Calculated properties

GaO₁₂Sc₆Y (R-3) was studied in MACE-MPA-0 (machine-learned potential), where its ΔEf equals -3.46 eV per atom.

CdGaInS₂Te₂ (P1) (on the lattice of ZnInGaTe2S2) was studied in DFT-r2SCAN, where its εs equals 10.7.

Within DFT-PBEsol, Nb8AsP7 (Cmm2) (at 12 GPa) is found to have a softest optical mode frequency at q = 0 (negative if unstable) of 94.60 1/cm.

HgGa4P4Se (R3m) (+0.75% biaxial strain in the (0001) plane) was studied in DFT-HSE06, where its average volume per atom equals 22.1 Å^3/atom.

Ca₂MgSe₃ (P-3m1) was studied in MN12-SX, where its calculated Eg equals 3.35 eV.

Within GAM, Fe₂NbPdTi₂ (I4/mmm) is found to have an average volume per atom of 14.2 Å^3/atom.

Within MACE-MPA-0 (machine-learned potential), PtV₅ (P-1) is found to have an average volume per atom of 13.7 Å^3/atom.

Within DFT-PBEsol, Mo₂O₈W (P-3m1) (remark: doubtful: it includes the strain energy of another functional's geometry) is found to have a ΔEf of -1.96 eV per atom.

Ba₃GeO₅ (P-43m) was studied in DFT-PBEsol, where its longitudinal wave velocity of the polycrystalline aggregate equals 4.457 km s⁻¹, its vt (polycrystal) equals 2.093 km s⁻¹ and its Debye temperature from elastic constants equals 264.0 K.

InNbO4 (P2/c) was studied in DFT-r2SCAN (remark: without LO-TO splitting), where its maximum zone-center phonon frequency (no LO-TO splitting) equals 807 1/cm. Experimentally, it has a highest zone-centre phonon of 817 cm⁻¹ (powder, Raman spectroscopy).

Within DFT-PBEsol, F₆MgPb (Fm-3m) is found to have a ΔEf of -2.52 eV per atom.

SrHfO3 (Cmcm) (-1.5% biaxial strain in the (001) plane) was studied in MACE-MPA-0+D3(BJ) (machine-learned potential), where its average volume per atom equals 13.2 Å^3/atom.

Within PET-OMat-S (machine-learned potential), CaMgNb2B8 (Immm) is found to have a B0 of 198 GPa.

AuPt (P4/mmm) (3 + 3 superlattice) was studied in DFT-PBEsol, where its ρph(300 K) in the ab plane equals 14.42 uOhm cm, its phonon-limited resistivity along the c axis at 300 K equals 20.95 uOhm cm, its total EPC strength λ equals 0.555 and its conduction-electron mean free path at 300 K equals 7.381 nm. Experimentally, Au0.5Pt0.5 (alloy) has a resistivity of 43.5 μΩ cm (quenched single-phase solid solution, approximate maximum near 50% Au).

Cs₂H₉RbZn₃ (R-3m) was studied in PBEsol+D3(BJ), where its DOS near EF (about ±0.4 eV) equals 0.073 states/eV per atom.

ordered In₀.₅Al₀.₅As₀.₇₅Sb₀.₂₅ (Pmm2) was studied in DFT-PBEsol, where its average electron effective mass equals 0.04 m_0.

Within DFT-HSE06, ordered Cd₀.₅Zn₀.₅Te (R3m) (+2.25% shear strain between [1-100] and [0001]) is found to have a calculated Eg of 1.62 eV.

Within DFT-PBEsol, CuZn₂Zr₃ (P4mm) is found to have an average volume per atom of 17.5 Å^3/atom.

CsRb3S2 (P-4m2) was studied in DFT-HSE06, where its average electron effective mass equals 0.36 m_0.

F₆PbZn (R-3) (+3% uniaxial strain along [1-100], other dimensions held) was studied in DFT-PBEsol, where its calculated minimum direct band gap equals 1.892 eV.

Within DFT-PBEsol, BNiRh₂Sc (P4/mmm) (+1.5% biaxial strain in the (110) plane) is found to have an average volume per atom of 13.0 Å^3/atom.

Within DFT-r2SCAN, InN₇Sc₆ (Immm) is found to have a ΔEf of -1.86 eV per atom.

Within LDA (VWN), Fe5SiAs (P4/mmm) is found to have a DOS near EF (about ±0.2 eV) of 1.282 states/eV per atom, a spin polarization P close to the Fermi level of -53.73 % and a maximum local spin moment of 2.212 μ_B.

Within DFT-r2SCAN, CaTe (Pmmn) (remark: without LO-TO splitting) is found to have a maximum zone-center phonon frequency (no LO-TO splitting) of 227 1/cm.